{"formula": "CaY2Zn2", "sg": "P4/mbm", "case": "(100) face, 12.3 Å film", "xc": "DFT-PBEsol", "E_vac − EF [eV]": 3.45}
{"formula": "Cd4SnS4Se", "sg": "R3m", "case": "(11-20) face, 7.8 Å film", "xc": "DFT-r2SCAN", "average nearest-neighbor distance [Å]": 2.572, "separation of the film's two opposite outermost atomic planes [Å]": 7.360, "min. internuclear distance [Å]": 2.491}
{"formula": "SrAg6F8", "sg": "R-3", "xc": "GW (G0W0@HSE06)", "calculated maximum gap around the Fermi energy [eV]": 3.433, "calculated energy gap between occupied and unoccupied states [eV]": 3.433}
{"formula": "CuBS2", "sg": "I-42d", "case": "substitutional Li impurity at the B site, 1 in 10", "xc": "optB88-vdW", "calculated maximum gap around the Fermi energy [eV]": 2.086, "calculated energy gap between occupied and unoccupied states [eV]": 0.000, "expt.": "CuBS2 (I-42d): optical gap 3.61 eV (at an unstated temperature, by diffuse reflectance, on a powder)"}
{"formula": "Au5GaSn4", "sg": "P1", "case": "substitutional In impurity at the Sn site (site 2 of 4), 1 in 12", "xc": "DFT-r2SCAN", "substitutional energy [eV]": -0.31}
{"formula": "WRh3", "sg": "P63/mmc", "case": "Ga substituting for W, 25% Ga", "xc": "DFT-r2SCAN", "D(E) averaged from about 0.4 eV below to about 0.4 eV above EF [states/eV per atom]": 0.743}
{"formula": "PtPdTe3S", "sg": "P3m1", "xc": "HISS+SOC", "remark": "doubtful: the average over energy may be far from the value at the Fermi level itself, and can even change the other way", "D(E) averaged from about 0.2 eV below to about 0.2 eV above EF [states/eV per atom]": 0.363}
{"formula": "4H-Ge", "sg": "P6_3/mmc", "case": "(10-11) face, 10.9 Å film, hydrogen-capped", "xc": "DFT-HSE06", "electron affinity χ [eV]": 3.36}
{"formula": "V8Pt", "case": "(101)-oriented film, about 11 Å thick ({310} on the underlying cubic axes)", "xc": "DFT-PBEsol", "E_vac − EF [eV]": 3.83}
{"formula": "SrIn2Bi", "case": "(100)-oriented film, about 10 Å thick (on the ordered crystal's own axes)", "xc": "DFT-PBEsol", "E_vac − EF [eV]": 3.47}
{"formula": "Tl2CdGeSe4", "sg": "I-42m", "case": "(001) face, 10.0 Å film", "xc": "DFT-HSE06", "electron affinity χ [eV]": 5.29}
{"formula": "VRh3", "sg": "Pm-3m", "case": "(311) surface, 5.7 Å film", "xc": "DFT-PBEsol", "surface energy γ [J/m^2]": 3.05}
{"formula": "Nb2Pd9Zn", "sg": "P4/mmm", "case": "neutral interstitial O, 24-atom cell", "xc": "DFT-HSE06", "remark": "doubtful: the average over energy may be far from the value at the Fermi level itself, and can even change the other way", "D(E) averaged from about 0.4 eV below to about 0.4 eV above EF [states/eV per atom]": 0.209}
{"formula": "Ba5Sb3", "sg": "P63/mcm", "case": "neutral Sb vacancy, 32-atom cell, Sb-rich", "xc": "DFT-PBEsol", "formation enthalpy [eV]": 3.25}
{"formula": "MgZr2As2", "sg": "P4/mbm", "xc": "optB88-vdW", "D(E) averaged from about 0.4 eV below to about 0.4 eV above EF [states/eV per atom]": 0.540}
{"formula": "TaNi6Ga", "sg": "P-6m2", "case": "neutral Ni vacancy (site 1 of 2), 24-atom cell", "xc": "DFT-HSE06", "D(E) averaged from about 0.4 eV below to about 0.4 eV above EF [states/eV per atom]": 0.344}